First-principles data

DFT (LDA) gives NaI (Pm-3m) (remark: without LO-TO splitting) a highest-frequency Γ mode without LO–TO splitting of 64 cm^-1. Experiment gives NaI (Fm-3m) a highest zone-centre phonon of 115 cm⁻¹ (film, far-infrared transmission). PBE+U predicts that NaYFe6O8 (R-3, rhombohedral) has a volume per atom of 12.1 A^3/atom. DFT-PBEsol predicts that wurtzite InN (P63mc, hexagonal) (-1.5% uniaxial deformation along [0001]) has an E_strain of 1.980 meV/atom and a uniaxial tensile stress (negative in compression) of -2.506 GPa. DFT-r2SCAN predicts that NiBi2HfO6 (R3, rhombohedral) has a net magnetic moment μ of 0.20 μ_B/atom. HSE06@PBE predicts that In2GaAlO6 (R3, rhombohedral) (-0.75% uniaxial deformation along [1-100]) has a computed band gap Eg of 3.78 eV. DFT-PBE gives anatase TiO2 (I41/amd) (+1.2% biaxial strain in the (001) plane) a volume per atom of 11.8 A^3/atom. Measurements on unstrained TiO2 (I41/amd) find a volume of 11.36 Å³/atom (diffraction). DFT-PBEsol predicts that MgPbBi2 (P4/mmm, tetragonal) (+1.2% biaxial strain parallel to (001)) has a volume per atom of 28.6 A^3/atom. PET-MAD-S 1.6 (machine-learned potential) predicts that Ga6P2AsSb3 (P3m1) (+1.5% shear strain between [0001] and [11-20]) has an E_strain of 0.561 meV/atom and a shear stress of 0.494 GPa.